Simulation summary

SnClF in Pnma
functional: r2SCAN+rVV10
V/N: 20.7 Å³ per atom
experimental value: volume 22.59 Å³/atom (diffraction)

TiPtAl in P63/mmc
functional: r2SCAN
E_form: -0.98 eV/atom

PdPt3S4 in Cmmm
functional: r2SCAN
theoretical E_g (direct): 0.47 eV

ScTiP2 in R-3m
functional: r2SCAN+rVV10
E_form: -1.47 eV/atom

CuIr2Te4 in P2/m
functional: r2SCAN
magnetic moment per atom: 0.00 μ_B/atom

CaNi2Ge2 in P-3m1
functional: r2SCAN
magnetic moment per atom: 0.00 μ_B/atom

YbNi4Si in Cmmm
functional: PBE
density: 8.86 g cm⁻³
E_hull (compound itself excluded from the hull): -48 meV atom⁻¹
E_coh per atom: 4.72 eV/atom
total density of states (TDOS) at E_F: 0.93 per eV per atom

Y4CdTe3 in Pm-3m
functional: r2SCAN+rVV10, from the optical spectrum
intraband plasma frequency: 2.78 eV